DFT results

Task: estimate the RPBE result for the (100) surface plane of cubic ordered Sn<sub>0.5</sub>Ge<sub>0.5</sub> [F-43m].
Answer: E<sub>ads</sub> of CO (RPBE) -0.40 eV, E<sub>ads</sub> of COOH (RPBE) -0.48 eV and E<sub>ads</sub>(CO) − E<sub>ads</sub>(COOH) (RPBE) 0.08 eV

Task: estimate the HSE06 result for orthorhombic Zn<sub>2</sub>AlO<sub>2</sub>N [Pca2<sub>1</sub>].
Answer: calculated smallest valence-to-conduction band separation at the same k-point 3.11 eV

Task: estimate the r2SCAN+rVV10 result for the (001) surface plane of triclinic K<sub>2</sub>CoCr<sub>4</sub>O<sub>14</sub>·2H<sub>2</sub>O [P-1].
Answer: semilocal EA 5.07 eV and semi-local DFT ionization potential (IP) 6.25 eV

Q: What does r²SCAN give for rhombohedral Y<sub>3</sub>MnAu<sub>5</sub> [R-3]?
A: The volume is 21.1 Å^3/atom.
As measured, it has a volume of 20.97 Å³/atom (293 K, diffraction).

Task: estimate the r²SCAN result for the point defect Cu<sub>i</sub> in hexagonal Ni<sub>3</sub>N [P6<sub>3</sub>22].
Answer: binding energy of an extra copper atom to the host lattice -3.06 eV, relaxation volume Ω<sub>rel</sub> of an interstitial copper atom 17.7 Å^3 and change in total magnetic moment of the cell on adding one Cu atom 0.00 μB

Q: What does r²SCAN give for the (100) surface plane of monoclinic Mn<sub>2</sub>Al<sub>2</sub>Ge [C2/m]?
A: The electron work function is 4.27 eV.

Task: estimate the r2SCAN+rVV10 result for hexagonal TaV<sub>3</sub>Se<sub>8</sub> [P-6m2] (remark: the magnetic order is undecided).
Answer: highest magnetic moment on any atom 1.08 μB, magnetization 0.08 T, absolute DOS spin polarization at E<sub>F</sub> 15 % and energy gain of the FM state over the most stable alternative spin configuration -1 meV per magnetic atom

Task: estimate the RPBE result for the (01-18) surface plane of rhombohedral ordered Hf<sub>0.25</sub>Zr<sub>0.75</sub>N [R-3m] (slab: large).
Answer: E<sub>ads</sub> of NH<sub>3</sub> (RPBE) -0.54 eV

Task: estimate the r2SCAN+rVV10 result for triclinic Bi<sub>3</sub>TeS<sub>6</sub> [P-1].
Answer: shear modulus G 12 GPa and elastic modulus (E) 30 GPa

Q: What does r²SCAN give for the point defect B<sub>i</sub> in tetragonal NiPt<sub>8</sub> [I4/mmm]?
A: The binding energy of an extra boron atom to the host lattice is 0.27 eV, the relaxation volume Ω<sub>rel</sub> of an interstitial boron atom is 9.7 Å^3 and the change in total magnetic moment of the cell on adding one B atom is -0.14 μB.

Q: What does an optimally tuned hybrid (PBE-based) give for 4H-ZnS [P63mc]?
A: The tuned short-range Fock exchange fraction α is 32.5 % and the WF spread Ω for the orbital used to tune the hybrid is 2.02 Å².

Task: estimate the r²SCAN result for NaNi4As3 [P4/mmm].
Answer: bulk modulus 105 GPa

Task: estimate the r²SCAN result for rhombohedral Ti<sub>3</sub>MnCo<sub>4</sub> [R-3m].
Answer: formation enthalpy -0.41 eV per atom

Q: What does r²SCAN give for D022 VPd<sub>3</sub>?
A: The formation enthalpy is -0.28 eV per atom.

Q: What does r²SCAN give for the (210) surface plane of orthorhombic TiGe [Pnma] (remark: on (210), nearest to Ge and Ti)?
A: The kinetic barrier to dissociation of surface-bound H<sub>2</sub>O with the r2SCAN meta-GGA is 0.77 eV, the r2SCAN dissociative adsorption energy of H<sub>2</sub>O (adjacent fragments) is -0.42 eV and the TS energy for H<sub>2</sub>O bond scission calculated with the r2SCAN meta-GGA is -0.053 eV.

Task: estimate the r2SCAN+rVV10 result for tetragonal Cd<sub>3</sub>BeS<sub>4</sub> [I-42m].
Answer: magnetic moment per atom 0.00 μ_B/atom

Task: estimate the RPBE result for the (10-10) surface of C36 MgNi2 [P63/mmc].
Answer: RPBE adsorption energy of H -0.68 eV, E<sub>ads</sub> of CH<sub>3</sub> (RPBE) 0.50 eV and energy of adsorption of H minus that of CH<sub>3</sub> using the Hammer–Hansen–Nørskov revised PBE (RPBE) functional -1.19 eV

Q: What does r²SCAN give for the (21-31) surface of Sc3Ni2 [R-3] (no spin)?
A: The electron work function is 3.59 eV.

Task: estimate the r2SCAN+rVV10 result for the (101) surface plane of chalcopyrite BeGeAs<sub>2</sub>.
Answer: γ<sub>surf</sub> 1.12 J/m2

Task: estimate the r2SCAN+rVV10 result for cubic V [Im-3m] (treated as non-magnetic).
Answer: crystal density 6.43 g/cm3, atomization energy per atom 4.93 eV per atom and Fermi-level density of states 1.651 per eV per atom
Measurements on V (Im-3m) find a density of 6 g/cm³ (298 K) and a cohesive energy of 5.28 eV per atom (heat of sublimation).

Q: What does r2SCAN+rVV10 give for TiS3 [P21/m]?
A: The calculated E<sub>g</sub> is 0.48 eV.
When TiS3 (P21/m) is measured, the band gap is 1.3 eV.

Q: What does r2SCAN+rVV10 give for tetragonal CuRhSnS<sub>4</sub> [P4<sub>1</sub>22]?
A: The bulk modulus is 101 GPa.

Q: What does r2SCAN+U give for orthorhombic La<sub>2</sub>CoO<sub>4</sub>?
A: The highest magnetic moment on any atom is 2.48 μB, the magnetization is 0.00 T and the energy gain of the FM state over the most stable alternative spin configuration is -80 meV per magnetic atom.
Measurements on La2CoO4 (Cmce) find an ordered moment of 2.9 μB (for Co).

Q: What does PBEsol give for the (01-11) surface plane of trigonal Ti<sub>3</sub>NbAl<sub>2</sub>C<sub>2</sub> [P3m1]?
A: The γ<sub>surf</sub> is 2.43 J/m2.